First-principles data

Within r²SCAN, diindium selenide (space group P-3m1, no. 164) is found to have a volume of 27.6 Å³/atom. ordered Mg0.5Zn0.5S (space group P-4m2, no. 115) (+2% biaxial strain in the (001) plane, other dimensions held) was studied in PBEsol (remark: without LO-TO splitting), where its top optical phonon equals 328 cm-1. AlGaMgSe2Te2 (space group P1, no. 1) was studied in r²SCAN, where its volume equals 29.1 Å³/atom. PbGeSnSSe2 (space group Amm2) was studied in PBEsol, where its volume equals 24.7 Å³/atom. wurtzite BP (space group P63mc) was studied in HSE06, where its calculated smallest direct gap equals 3.621 eV. Experiment gives BP (F-43m) a smallest direct gap of 4.25 eV (film, photo- and electroreflectance). Mg7Sb (space group P-6m2) was studied in PBEsol, where its energy of formation equals -0.08 eV/atom. ZnFe2MnN (space group P4/mmm, no. 123) was studied in vdW-DF-C09 (remark: doubtful: it includes the strain energy of another functional's geometry), where its energy of formation equals -0.26 eV/atom. MoCa3O6 (space group C2/m, no. 12) was studied in r²SCAN, where its volume equals 13.1 Å³/atom.